First-principles data

compound, symmetry, system, functional, remark, result, observed
YScCS, "R3m, rhombohedral", "substitutional Si on the C site (Si_{C}), 1 in 13", HSE06 hybrid DFT, doubtful: it includes the strain energy of another functional's geometry, energy of substitution 1.2 eV, -
Ta3WMo2, P4/mmm, -, GAM, -, calculated bandgap 0.0 eV, -
alpha-Cr, -, "Lu substitutional (Lu_{Cr}), 1 in 32", r2SCAN meta-GGA, -, energy of substitution 2.8 eV, -
BaMgO2 (barium magnesium oxide), "Pnma, orthorhombic", -, HSE06 hybrid DFT, doubtful, harmonic mean of the directional hole effective masses 1.322 mₑ, -
B2 GdAl, -, "(110) surface, 7.6 Å film", DFT (PBEsol), -, DOS within ~0.2 eV of E_F 1.139 states/eV per atom; electron spin polarization in an energy window around E_F -8.97 %; maximum site-projected spin moment 6.917 μB, -
Cd2SSe, Pmmn, -, rMS-RPBEl, doubtful: it includes the strain energy of another functional's geometry, heat of formation -0.4 eV per atom, -
pyrite-type LiO2, -, "(001) surface, 7.2 Å film", MACE-MPA-0 (machine-learned potential), -, surface energy 0.3 J m-2, -
Hf4Co2Ni2SiGe7, "Cm, monoclinic", -, SevenNet-l3i5 (machine-learned potential), -, arithmetic mean of the Voigt and Reuss shear moduli 19.84 GPa; E_VRH 56.31 GPa; frequency of the highest optical mode at Γ in the computed cell 395.4 cm-1; formation energy referenced to the Pm phases of Hf2CoNiSi4 and Hf2CoNiGe4 1.834 meV/atom; isotropic Poisson ratio (VRH) 0.419; longitudinal acoustic velocity (polycrystalline average) 3.809 km/s, -
Ca-La-Bi compound CaLaBi6, "P4/mmm, tetragonal", -, DFT (PBEsol), doubtful, DOS within ~0.4 eV of E_F 0.592 states/eV per atom, -
Sc6Te3SeS2, "C2/m, monoclinic", -, DFT (PBEsol), -, DOS within ~0.4 eV of E_F 0.477 states/eV per atom; arithmetic mean of the Voigt and Reuss shear moduli 46.12 GPa; E_VRH 117.0 GPa; isotropic Poisson ratio (VRH) 0.268; longitudinal acoustic velocity (polycrystalline average) 5.264 km/s; transverse sound velocity v_t of the polycrystalline aggregate 2.962 km/s, -
IrNi3Se8 (iridium nickel selenide), "P-3m1, trigonal", -, r2SCAN+D3(BJ), -, DOS within ~0.4 eV of E_F 0.392 states/eV per atom, -
Yb-Co compound Yb3Co, "Pnma, orthorhombic", "(100) surface, 3.6 Å film", r2SCAN+rVV10, -, work function φ 2.6 eV, -
Ti6NbMoC4, R3m, "Pb substituting for Ti (site 1 of 2), 1 in 12", r2SCAN meta-GGA, -, DOS within ~0.4 eV of E_F 0.643 states/eV per atom, -
FePdNi2B2 (iron palladium nickel boride), "Fmm2, orthorhombic", -, BEEF-vdW, -, calculated bandgap 0.0 eV, -
YBiV2O8 (yttrium bismuth vanadium oxide), "I-4m2, tetragonal", -, evGW0@r2SCAN, -, calculated largest spacing between adjacent energy levels near the Fermi level 5.106 eV; calculated gap between the highest occupied and lowest unoccupied levels 5.106 eV, "Bi0.5Y0.5VO4 (alloy, I41/amd): band gap 2.7 eV (diffuse reflectance onset)"
HfZr2ZnO (hafnium zirconium zinc oxide), "Cmc21, orthorhombic", -, r2SCAN meta-GGA, -, mean atomic volume 17 Å^3/atom, -
In2Ga3AlAs6 (indium gallium aluminum arsenide), "P2, monoclinic", "neutral In vacancy (V_{In}), 24-atom cell, from the pure elements", mBEEF, doubtful: it includes the strain energy of another functional's geometry, E_f 3.7 eV, -
V3Mo4, R-3, "W substituting for Mo (next to 2 Mo and 6 V), 1 in 16", HSE06 hybrid DFT, -, energy of substitution 0.1 eV, -
InGaAsSb, "Cm, monoclinic", "neutral antisite In on the Ga sublattice (In_{Ga}) (site 1 of 3), 36-atom cell, from the pure elements", DFT-LDA, doubtful: it includes the strain energy of another functional's geometry, E_f 0.0 eV, -
ZrSiO4, "I41/amd, tetragonal", "substitutional Cr on the Si site (Cr_{Si}), 1 in 8", BLYP, -, net spin magnetization integrated over the cell 2 μB; maximum site-projected spin moment 1.636 μB, -
TiGa2F8, C2/m, -, HSE06 hybrid DFT, -, calculated largest spacing between adjacent energy levels near the Fermi level 3.169 eV; calculated gap between the highest occupied and lowest unoccupied levels 3.169 eV, -
HfSn3S4Se4, "Cm, monoclinic", -, r2SCAN+D3(BJ), -, mean atomic volume 25 Å^3/atom, -
Mg5CdS6 (magnesium cadmium sulfide), "C2/m, monoclinic", "(010) surface, 5.5 Å film", r2SCAN meta-GGA, -, calculated minimum direct band gap 0.871 eV, -
AgGaSTe, "Cc, monoclinic", "substitutional Ge on the Ga site (Ge_{Ga}), 1 in 8", r2SCAN meta-GGA, -, energy of substitution 1.9 eV, -